First-principles data

Experimentally, SiC (24-layer polytype, R3m) has a volume of 10.37 Å³/atom (diffraction). We ran Tersoff (force field) on SiC [P4_2/mnm] and found that its volume per atom is 11 A^3/atom.
When InAl4AsPSb3 [Cm] is calculated with HSE06 hybrid DFT, the volume per atom is 27 A^3/atom.
We ran SevenNet-0 (machine-learned potential) on Hf4ZnAlN2 [P-6m2] and found that its volume per atom is 16 A^3/atom.
When BaAg2HfS4 [I222] is calculated with GGA-PBEsol, the volume per atom is 24 A^3/atom.
When Na3VO4 [I-42m] is calculated with PET-MAD-S 1.6 (machine-learned potential), the volume per atom is 15 A^3/atom.
When ScPtRhZn [I-4m2] is calculated with MACE-MPA-0 (machine-learned potential), the volume per atom is 16 A^3/atom.
We ran BEEF-vdW on H2I3 [Fdd2] (remark: doubtful: it relaxed to a cell whose proportions differ from the given one's by over 8%) and found that its volume per atom is 34 A^3/atom.
When Mg2Y2LuIn [P-3m1] (+0.75% biaxial strain in the (0001) plane) is calculated with HSE06 hybrid DFT, the volume per atom is 27 A^3/atom.
We ran r2SCAN meta-GGA on ZrVC [I-42d] and found that its volume per atom is 14 A^3/atom.
When BaZnAg2Ga [I4mm] is calculated with HSE06 hybrid DFT, the volume per atom is 24 A^3/atom.
We ran GGA-PBEsol on LiMn2IO6 [R3] and found that its volume per atom is 11 A^3/atom.
When SrLa2YRu [P4/mmm] is calculated with TM, the volume per atom is 35 A^3/atom.
When TiIr2In [I4/mmm] is calculated with r²SCAN+SOC, the volume per atom is 16 A^3/atom.
When Ir2CoAl3 [P4/mmm] is calculated with MS0, the volume per atom is 13 A^3/atom.
When ZnAlAsS [R3m] (-2.4% biaxial strain in the (0001) plane) is calculated with MACE-MPA-0 (machine-learned potential), the volume per atom is 21 A^3/atom.
When B5Bi2As2Sb [R3m] (+1% biaxial strain in the (0001) plane) is calculated with MACE-MPA-0 (machine-learned potential), the volume per atom is 18 A^3/atom.
When MgPd5 [Cmmm] is calculated with AM05, the volume per atom is 15 A^3/atom.
When Te4Sb3AsCl4 [Cm] is calculated with DFT-LDA, the volume per atom is 29 A^3/atom.
As measured, unstrained KNbO3 (Amm2) has a volume of 12.94 Å³/atom (diffraction). When KNbO3 [Amm2] (-1.6% biaxial strain in the (010) plane) is calculated with MS-B86bl, the volume per atom is 13 A^3/atom.
When ScSn [Cmcm] is calculated with HSE06 hybrid DFT, the volume per atom is 24 A^3/atom.
When ZrNiCuAl [P6_3mc] is calculated with vdW-DF3-opt1, the volume per atom is 15 A^3/atom.
Experiment gives YCd (Pm-3m) a volume of 25.72 Å³/atom (diffraction). We ran r2SCAN meta-GGA on YCd [R-3m] and found that its volume per atom is 26 A^3/atom.
When Al4NiZn3 [P4/mmm] is calculated with SevenNet-l3i5 (machine-learned potential), the volume per atom is 15 A^3/atom.
When Rb2NaAuO [P4/mmm] is calculated with MACE-MPA-0 (machine-learned potential), the volume per atom is 29 A^3/atom.